{"formula": "Ba6SiGeO2", "sg": "P4/mmm", "xc": "DFT-r2SCAN", "G_Hill [GPa]": 27.96, "isotropic Young's modulus in the Voigt–Reuss–Hill (VRH) scheme [GPa]": 68.88, "elastic tensor component C11 [GPa]": 84.35, "elastic tensor component C12 [GPa]": 21.80, "elastic tensor component C13 [GPa]": 22.01, "elastic tensor component C33 [GPa]": 84.49}
{"formula": "AuCu2Li", "sg": "I-4m2", "xc": "DFT-PBEsol", "cell volume per atom [Å³ per atom]": 13.1}
{"formula": "scandium orthoniobate", "sg": "Cmmm", "case": "-0.8% uniaxial strain along [100]", "xc": "DSH", "calculated smallest valence-to-conduction band gap at the same k-point [eV]": 4.471, "experiment": "unstrained ScNbO4 (monoclinic wolframite-type, P2/c): band gap 4.8 eV (powder, UV-vis diffuse reflectance)"}
{"formula": "EuNiSn3", "sg": "I4mm", "case": "-0.8% biaxial strain in the (001) plane", "xc": "PET-OMat-S (machine-learned potential)", "energy relative to the unstrained structure [meV atom⁻¹]": 1.130, "average in-plane stress (σ_xx + σ_yy)/2 (tensile > 0) [GPa]": -0.892}
{"formula": "Ta2MoWSi2C6", "sg": "Cm", "case": "-1.2% biaxial strain in the (001) plane", "xc": "DFT-r2SCAN", "first-shell Mo bond distance (max.) [Å]": 2.119, "perpendicular strain ε_⊥ along the (001) normal [%]": 1.087}
{"formula": "SrCu", "sg": "R-3m", "case": "-0.75% biaxial strain in the (0001) plane", "xc": "DFT-r2SCAN", "cell volume per atom [Å³ per atom]": 30.9}
{"formula": "WNb2MoAs4", "sg": "Pmm2", "xc": "DFT (LDA)", "calculated bandgap energy [eV]": 0.00}
{"formula": "Nb6InGa", "sg": "Pm-3", "case": "-1.2% uniaxial strain along [111]", "xc": "DFT-PBEsol", "cell volume per atom [Å³ per atom]": 17.4}
{"formula": "Ga3B3As4Sb2", "sg": "P3m1", "xc": "PET-OMAD-S (machine-learned potential)", "bulk modulus K [GPa]": 83}
{"formula": "tetragonal VIr", "xc": "DFT (LDA)", "electronic density of states near the Fermi level (within about 0.2 eV) [states/eV per atom]": 1.093, "mean carrier speed at the Fermi energy [10⁵ m/s]": 4.490}
{"formula": "palladium monotelluride", "sg": "Fm-3m", "xc": "RPA@r2SCAN", "E − E(P63/mmc) [meV atom⁻¹]": 63.50}
{"formula": "Fe2Co5Ni3", "sg": "P3m1", "xc": "BEEF-vdW", "electronic density of states near the Fermi level (within about 0.2 eV) [states/eV per atom]": 0.999, "near-E_F spin polarization [%]": -69.09, "highest spin moment of any atom [μB]": 2.466}